Calculated properties

1. Na2ZnSnO4 (space group C2221): MACE-MPA-0+D3(BJ) (machine-learned potential) lowest Γ-point phonon frequency excluding acoustic modes (imaginary reported as negative) 54.14 cm-1
2. VMoN2 (space group P-3m1): r2SCAN meta-GGA ΔE_f -0.9 eV atom⁻¹
3. Cr3TaCN3 (space group P3m1), +0.8% uniaxial strain along [0001]: DFT (PBEsol) lowest Γ-point phonon frequency excluding acoustic modes (imaginary reported as negative) 146.4 cm-1
4. ThNiSn (space group F-43m): DFT (PBEsol) (remark: doubtful: the gap is so narrow that the bands may be inverted) electron band mass 0.27 m₀
5. In4Cl3Br (space group P4/mmm), at 3 GPa: PET-MAD-S 1.6 (machine-learned potential) volume 26 Å^3/atom
6. wurtzite gallium(III) arsenide: r2SCAN meta-GGA G_VRH 46.48 GPa, Hill-averaged Young's modulus 115.3 GPa, single-crystal elastic constant C11 142.3 GPa, single-crystal elastic constant C12 47.49 GPa, single-crystal elastic constant C13 30.52 GPa; vs experimental value: GaAs (F-43m): shear modulus 47 GPa (polycrystal, 298 K), Young's modulus 119 GPa (single crystal)
7. TiPtSe2Te2 (space group Pm): WC (remark: doubtful: it includes the strain energy of another functional's geometry) ΔE_f -0.6 eV atom⁻¹
8. PdCo (space group P-3m1), (0001) in-plane biaxial strain of -3%: DFT (PBE) (remark: not the ground state) largest on-site spin moment 1.828 μB, E_strained − E_unstrained 28.04 meV/atom, half-trace of the in-plane stress tensor (compression negative) -11.98 GPa; vs experimental value: unstrained PdCo (alloy, Fm-3m): ordered moment 2 μB (for Co, neutron diffuse scattering)
9. ZrSn3O6 (space group P4/mmm), fixed TiSn3O6 cell: DFT-LDA calculated bandgap energy 1.7 eV
10. AlB3N4 (space group P-6m2): rev-vdW-DF2 calculated min. direct gap 2.394 eV
11. caesium hexafluorosilicate (space group Fm-3m): PBE+D3 calculated bandgap energy 7.3 eV
12. TiW2ZrSi4 (space group Pmm2): PET-MAD-S 1.6 (machine-learned potential) (remark: doubtful: it relaxed to a cell whose proportions differ from the given one's by over 8%) volume 16 Å^3/atom
13. BaPt5 (space group P6/mmm), (11-20) in-plane biaxial strain of -0.5%: DFT (PBEsol) electronic density of states near the Fermi level (within about 0.2 eV) 0.606 states/eV per atom, E_strained − E_unstrained 0.807 meV/atom, half-trace of the in-plane stress tensor (compression negative) -1.486 GPa
14. rutile GeO2 (space group P42/mnm), +2.4% biaxial strain in the (001) plane, other dimensions held: DFT (PBE) lowest Γ-point phonon frequency excluding acoustic modes (imaginary reported as negative) 165.4 cm-1
15. KLaTi2O6 (space group P4/mmm), (001) in-plane biaxial strain of -0.8%: AM05 (remark: doubtful) electron band mass 0.60 m₀
16. HfZrSi2O8 (space group I-4m2), (001) in-plane biaxial strain of +1.5%: optB88-vdW volume 11 Å^3/atom